First-principles data

Ni5TlP [P4/mmm, #123]; OFR2; volume: 12.3 Å³/atom
Y2O3 [Pbca, #61]; GGA-PBEsol; volume: 14.0 Å³/atom; vs measured: Y2O3 (Ia-3): volume 15.07 Å³/atom (298 K, diffraction)
rock-salt InP; GFN1-xTB (tight binding); volume: 20.1 Å³/atom; vs measured: InP (F-43m): volume 25.41 Å³/atom (diffraction)
Mg2Y3Sn [P-3m1, #164]; mBEEF; volume: 26.7 Å³/atom
C14H10N4O4 [P-1], at 0.5 GPa; HSE06+D3; volume: 10.1 Å³/atom; vs measured: C14H10N4O4 (P-1) at ambient pressure: volume 10.53 Å³/atom (298 K, diffraction)
ordered In0.375Ga0.125Al0.5Sb0.125As0.875 [Pm, #6]; HSE; volume: 25.6 Å³/atom
RbTlAg2Te2 [P-3m1, #164], P-3m1 ordering, 25% unlike pairs; HSE; volume: 33.0 Å³/atom
Nb3In [Pm-3n], +2% biaxial strain in the (001) plane; HSE; volume: 18.7 Å³/atom; vs measured: unstrained Nb3In (Pm-3n): volume 18.64 Å³/atom (diffraction)
HfZrVS6 [Cm, #8], spins antiparallel between neighbouring (110) planes; r²SCAN+D3(BJ); volume: 21.1 Å³/atom
GdMn2Si2 [I4/mmm]; GGA-PBEsol; volume: 15.3 Å³/atom
C7H4Br2Se [P21/m]; r²SCAN+D3(BJ); volume: 14.3 Å³/atom
MnRu4Si3 [I4/mmm]; r²SCAN; volume: 12.5 Å³/atom